DFT results

With r2SCAN, we obtain for FeTa3O6F6 [P-1] a bulk modulus of 27 GPa.
With r2SCAN, we obtain for tetragonal scandium vanadium germanide ScVGe [I4/mmm] a bulk modulus of 97 GPa.
With r2SCAN+rVV10, we obtain for tetragonal barium scandium aluminum telluride BaScAlTe₄ [I4̄] a bulk modulus of 23 GPa.
Calculations on Hf2Ni9Ge [R3m] with r2SCAN yield a bulk modulus of 205 GPa.
Calculations on hexagonal Li-Ca-Bi compound Li₂₅CaBi₉ [P6₃/mcm] with r2SCAN+rVV10 yield a bulk modulus of 27 GPa.
Calculations on cubic Cr₃CoNiSiC [F4̄3m] with r2SCAN yield a bulk modulus of 191 GPa.
With r2SCAN, we obtain for monoclinic aluminum orthoborate [C2/c] a bulk modulus of 266 GPa. When AlBO3 (R-3c) is measured, the bulk modulus is 207.2 GPa (synchrotron powder XRD in a diamond anvil cell at room temperature).
Calculations on O3-NaCoO2 [R-3m] with r2SCAN yield a bulk modulus of 160 GPa.
Calculations on orthorhombic iron osmium oxide FeOsO₄ [Pnc2] with r2SCAN+U yield a bulk modulus of 227 GPa.
Calculations on monoclinic HgGaTeSeBr [Cm] with r2SCAN+rVV10 yield a bulk modulus of 22 GPa.
With r2SCAN, we obtain for NiAs-type barium oxide a bulk modulus of 75 GPa. As measured, BaO (Fm-3m) has a bulk modulus of 75.4 GPa.
Calculations on rhombohedral Ta-Mn-Fe compound Ta₂MnFe₃ [R3̄m] with r2SCAN yield a bulk modulus of 190 GPa.